- MnBi2Te4, Sn(Bi) in a sheet, x_Sn = 12.5%: GGA-PBEsol (remark: doubtful) work function Φ 4.55 eV
- hexagonal Hf3Sb2S3 [P-62m]: LAK (remark: doubtful: it includes the strain energy of another functional's geometry) enthalpy of formation -0.99 eV per atom
- LaCuAl3 [I4mm], (100) surface, 10.6 Å film: WC DOS within ~0.2 eV of EF 0.511 states/eV per atom
- orthorhombic BiSeCl [Pnma], (001) surface, d_slab = 11.7 Å: GGA-PBE (remark: doubtful: this method may have relaxed the cell to another structure than the given one) mean nearest-neighbor separation 2.825 Å, vertical distance between the film's topmost and bottommost nuclei 11.17 Å, closest atom–atom distance 2.700 Å
- monoclinic SiGeO4 [P21]: HSEsol calculated smallest valence-to-conduction band gap at the same k-point 6.358 eV
- trigonal Al3PAs2 [P3m1], (11-20) surface, d_slab = 4.0 Å: PET-OMAD-S+D3(BJ) (machine-learned potential) E_surf 0.97 J m-2
- orthorhombic Co3Cu2 [Immm], (001) surface, d_slab = 19.0 Å: GGA-PBE work function Φ 4.50 eV
- hexagonal TiMoS4 [P-6m2], P(S) (next to 3 Mo), 1 out of 16: MACE-MPA-0 (machine-learned potential) (remark: doubtful: it includes the strain energy of another functional's geometry) substitution energy E_sub 1.29 eV
- monoclinic GeSi2N4 [Pm], Al(Si) (site 4 of 4), 1 out of 8: GGA-PBE (remark: doubtful: the moment doesn't fit the electron count, so bands are partly filled on this k-mesh) total magnetization of the cell 0.747 μ_B, largest atomic spin magnetic moment 0.121 μ_B
- B1 AgCl, (110) surface, d_slab = 3.8 Å: HSE E_vac − E_VBM 7.01 eV [experiment: AgCl (Fm-3m): ionisation energy 7.55 eV (UPS)]
- In [I4/mmm], (001) surface, 9.2 Å film: PBE+rVV10L (remark: doubtful: it includes the strain energy of another functional's geometry) E_surf 0.54 J m-2 [experiment: In (I4/mmm): mean surface energy 0.63 J/m² (generally measured just below the melting point)]
- rhombohedral SnBiSbTe4 [R3m], Ge(Bi), 1 out of 4: rev-vdW-DF2 length of lattice vector a 4.355 Å, lattice parameter c 41.67 Å, mean distance between the dopant and its 6 nearest neighbours 3.067 Å, per-atom volume change ΔV/V0 -2.198 %
- γ-GaSe: PBE+D3(BJ) calculated largest spacing between adjacent energy levels near the Fermi level 0.787 eV, calculated energy of the lowest unoccupied state relative to the highest occupied state 0.787 eV [experiment: band gap 2.1 eV (Photoluminescence)]
- chalcopyrite MgSnAs2, (110) surface, d_slab = 8.6 Å: GGA-PBEsol electron affinity (EA) 4.36 eV
- tetragonal La2GaAlO6 [I4/m]: SevenNet-l3i5 (machine-learned potential) (remark: without LO-TO splitting) highest phonon wavenumber at q = 0 (without LO–TO splitting) 707 cm^-1
- cubic TiCo2Be [Fm-3m], (110) surface, d_slab = 5.9 Å: r²SCAN calculated energy band gap 0.00 eV
- Bi3SbTe6 [Cm], sheet, 3 layers: HSE06@PBE (remark: doubtful) electron affinity (EA) 4.31 eV
- hexagonal NaBi4O6I [P6/mmm]: GGA-PBE (remark: doubtful) hole conductivity effective mass (directional harmonic mean) 1.481 m0
- rhombohedral TiTaSi2 [R-3m]: r²SCAN DOS within ~0.2 eV of EF 0.566 states/eV per atom, ⟨vF⟩ 4.283 10⁵ m/s
- NiAs-type CrTe, I(Te), x_I = 5.56%: LDA DOS within ~0.4 eV of EF 0.673 states/eV per atom, spin polarisation near the Fermi level 31.97 %, total magnetization of the cell 63.97 μ_B, largest atomic spin magnetic moment 3.433 μ_B
- hexagonal CoPd [P63/mmc]: MEAM (force field) volume 13.2 Å^3/atom
- rhombohedral Zr2CN [R-3m]: GGA-PBE DOS within ~0.2 eV of EF 0.250 states/eV per atom, ⟨vF⟩ 8.267 10⁵ m/s
- monoclinic GeSiN2O [P21], (001) surface, d_slab = 19.2 Å: GGA-PBEsol mean nearest-neighbor separation 1.699 Å, vertical distance between the film's topmost and bottommost nuclei 17.57 Å, closest atom–atom distance 1.633 Å
- rock-salt BaS [Fm-3m]: PET-OMat-S (machine-learned potential) volume 33.7 Å^3/atom [experiment: volume 32.58 Å³/atom (diffraction)]
- monoclinic SnGeF4 [P21]: r2SCAN+rVV10+SOC hole conductivity effective mass (directional harmonic mean) 2.634 m0
- CuInP2Se6 [P-31c]: PBE+D3(BJ) enthalpy of formation -0.19 eV per atom
- trigonal Cd3S2Se [P3m1], Cd(i)^0, 24-site supercell: r2SCAN+rVV10 largest atomic spin magnetic moment 0.000 μ_B
- cubic BaCl2 [Fm-3m], (111) surface, d_slab = 17.1 Å: LDA calculated smallest valence-to-conduction band gap at the same k-point 5.128 eV
- orthorhombic CaCdS2O8 [Amm2], (010) surface, d_slab = 6.9 Å: SevenNet-l3i5 (machine-learned potential) E_surf 0.18 J m-2
- monoclinic NaLiCO3 [C2/m]: MACE-MPA-0 (machine-learned potential) highest zone-center phonon frequency of the computed cell 1394 cm^-1
- tetragonal TaSiAs [P4/nmm], Al(Si), 1 out of 8: AM05 DOS within ~0.4 eV of EF 0.239 states/eV per atom
- Nb4V2C3 [C2/m]: GGA-PBE (remark: without LO-TO splitting) highest phonon wavenumber at q = 0 (without LO–TO splitting) 648 cm^-1